MgLaLuSiO6 (R3) by hybrid DFT (HSE06) -> calculated VBM–CBM gap 6.80 eV
Ag2ZnZrTe4 (I-4) by r2SCAN+SOC -> calculated VBM–CBM gap 0.95 eV
Y2ZrN3 (P-3m1), at 12 GPa by DFT (PBEsol) -> calculated VBM–CBM gap 0.00 eV
Y2PdN2 (I4/mmm) by AM05 -> calculated VBM–CBM gap 0.00 eV
Rb2PdS2 (Immm) by DFT (LDA) -> calculated VBM–CBM gap 0.95 eV
SnTaNbO6 (Cm) by DFT (PBEsol) -> calculated VBM–CBM gap 1.86 eV
InAl2PAs2 (Cm) by HISS -> calculated VBM–CBM gap 2.19 eV
Mg2Zn3S3Te2 (R3m) by HLE17 -> calculated VBM–CBM gap 1.45 eV
PdPtSi2 (Pmn21), on the lattice of CoPtSi2 by DFT (r2SCAN) -> calculated VBM–CBM gap 0.00 eV
OsSi2 (osmium disilicide) (Fm-3m) by AM05 -> calculated VBM–CBM gap 0.00 eV; vs measured: OsSi2 (orthorhombic, Cmce): band gap = 1.4 eV
BaZnGa2Mg (I-4m2), on the lattice of BaZnGa2Al by DFT (r2SCAN) -> calculated VBM–CBM gap 0.00 eV
YCuPb5 (P4/mmm) by hybrid DFT (HSE06) -> calculated VBM–CBM gap 0.00 eV
In5GaN6 (C222) by hybrid DFT (HSE06) -> calculated VBM–CBM gap 0.79 eV
beta-diplatinum silicide by HISS -> calculated VBM–CBM gap 0.00 eV
CrMo3Ru2 (R-3m), +2.4% biaxial strain in the (11-20) plane, other dimensions held by HISS -> calculated VBM–CBM gap 0.00 eV
ScInN2 (R-3m), at 5 GPa by DFT (PBEsol) -> calculated VBM–CBM gap 1.83 eV
BiSbAs2 (R3m), -0.5% uniaxial strain along [1-100] by optPBE-vdW -> calculated VBM–CBM gap 0.00 eV
Sr2Ni2In3Sn3 (C2) by HSEsol -> calculated VBM–CBM gap 0.00 eV
K2BeO2 (I4/mmm) by GW (G0W0 from HSE06) -> calculated VBM–CBM gap 5.62 eV
Zr2CuZn (P4/mmm), on the lattice of Zr2AuZn by DFT (PBEsol) -> calculated VBM–CBM gap 0.00 eV
LuScCu2O2Se2 (P4mm) by B1WC -> calculated VBM–CBM gap 2.23 eV
Mg2STe (I-42d), at 3 GPa by GW (G0W0 from PBEsol) -> calculated VBM–CBM gap 3.94 eV
GaAl3N4 (P-4m2) by sX-LDA -> calculated VBM–CBM gap 4.20 eV; vs measured: Al0.75Ga0.25N (alloy, wurtzite, P63mc): band gap = 5.25 eV (film, 300 K, deep-UV photoluminescence)
SrCu2O2 (I41/amd), +1% uniaxial strain along [001] by B1WC -> calculated VBM–CBM gap 3.07 eV; vs measured: unstrained SrCu2O2 (tetragonal, I41/amd): optical gap = 3.3 eV (direct, approximate)
GaSiCN (P3m1), on the lattice of AlSiCN by DFT (PBEsol) -> calculated VBM–CBM gap 3.11 eV
In4GaP4Bi (Imm2) by DFT (r2SCAN) -> calculated VBM–CBM gap 0.00 eV
HfPbGe2O8 (Pmmm), on the lattice of HfSnGe2O8 by DD-RSH-CAM -> calculated VBM–CBM gap 3.82 eV
PbCdSn2Te4 (P2/m), -2.4% uniaxial strain along [001], other dimensions held by DFT (r2SCAN) -> calculated VBM–CBM gap 0.00 eV
Ca2AsP7 (P1) by GW (G0W0 from PBE) -> calculated VBM–CBM gap 1.05 eV
hexagonal MnPtGa by hybrid DFT (HSE06) -> calculated VBM–CBM gap 0.00 eV
MgCdS2 (R3m), at 3 GPa by hybrid DFT (HSE06) -> calculated VBM–CBM gap 3.11 eV
InAl3B2As6 (P3m1) by N12 -> calculated VBM–CBM gap 0.00 eV